Simulation summary

[DFT-r2SCAN] Al2CaC2 [P-3m1]: mean atomic volume = 13 Å³ per atom
[r2SCAN+rVV10] Cs3H(SH)2 [P4/mmm]: mean atomic volume = 26 Å³ per atom
[DFT-PBEsol] GaCuPdRh [F-43m]: mean atomic volume = 13 Å³ per atom
[DFT-r2SCAN] beta-TeO2: mean atomic volume = 16 Å³ per atom; vs lab value: volume = 15.36 Å³/atom (diffraction)
[DFT-r2SCAN] ordered LiBa0.75Sr0.25F3 [Im-3m]: mean atomic volume = 12 Å³ per atom
[HSE06+D3] K2CaGe2Te2O12 [R-3]: mean atomic volume = 13 Å³ per atom
[optB86b-vdW] CHAsO [P3m1]: mean atomic volume = 10 Å³ per atom
[r2SCAN+rVV10] LiSrGaN2 [P2/m]: mean atomic volume = 13 Å³ per atom; vs lab value: LiSrGaN2 (C2/m): volume = 13.00 Å³/atom (diffraction)
[DFT-r2SCAN] HfGaF7 [Cmme]: mean atomic volume = 12 Å³ per atom
[DFT-HSE06] Th2HgN2Te2 [P42/nmc]: mean atomic volume = 25 Å³ per atom
[DFT-r2SCAN] ZrSnTe [P4/nmm]: mean atomic volume = 25 Å³ per atom
[DFT-r2SCAN] TaZrInN4 [Imma]: mean atomic volume = 13 Å³ per atom
[DFT-r2SCAN] TaPmO4 [P2/c]: mean atomic volume = 13 Å³ per atom
[DFT-r2SCAN] TiLiB4 [P6/mmm]: mean atomic volume = 9 Å³ per atom
[r2SCAN+D4] HAsO2 [P21]: mean atomic volume = 14 Å³ per atom
[DFT-r2SCAN] LaAuSb2 [P4/nmm]: mean atomic volume = 27 Å³ per atom; vs lab value: volume = 25.66 Å³/atom (diffraction)
[DFT-r2SCAN] GaMoGe2 [P42/mnm]: mean atomic volume = 19 Å³ per atom
[DFT-r2SCAN] Nb3Ca4NaS12 [P21/c]: mean atomic volume = 28 Å³ per atom
[DFT-r2SCAN] Pd3NaH4 [P-43m]: mean atomic volume = 10 Å³ per atom
[DFT-r2SCAN] Na2CoS2 [Ibam]: mean atomic volume = 20 Å³ per atom
[r2SCAN+rVV10] CaI3SCN [P-1]: mean atomic volume = 32 Å³ per atom
[DFT-HSE06] ZnCN2 [R-3m]: mean atomic volume = 11 Å³ per atom; vs lab value: ZnCN2 (I-42d): volume = 13.16 Å³/atom (293 K, diffraction)
[DFT-PBEsol] ZnHfPN [R-3m]: mean atomic volume = 15 Å³ per atom
[r2SCAN+rVV10] SnMgCa [Pnma]: mean atomic volume = 27 Å³ per atom; vs lab value: volume = 26.68 Å³/atom (diffraction)
[DFT-r2SCAN] RhZrSi [Pnma]: mean atomic volume = 16 Å³ per atom
[r2SCAN+rVV10] ordered Ba0.5Ca0.5TiO3 [Amm2], ISPIN = 1: mean atomic volume = 12 Å³ per atom
[DFT-r2SCAN] YB12 [Fm-3m]: mean atomic volume = 8 Å³ per atom; vs lab value: volume = 8.11 Å³/atom (diffraction)
[DFT-r2SCAN] TaTiNa2S4 [P2/m]: mean atomic volume = 18 Å³ per atom
[DFT-PBEsol] PbHgTh [P4/nmm]: mean atomic volume = 28 Å³ per atom
[DFT-PBEsol] BiPbRh3S2 [R-3m]: mean atomic volume = 19 Å³ per atom
[DFT-r2SCAN] Bi2FeZr6 [P-62m]: mean atomic volume = 22 Å³ per atom
[DFT-r2SCAN] AlHo2Ge2 [P4/mbm]: mean atomic volume = 21 Å³ per atom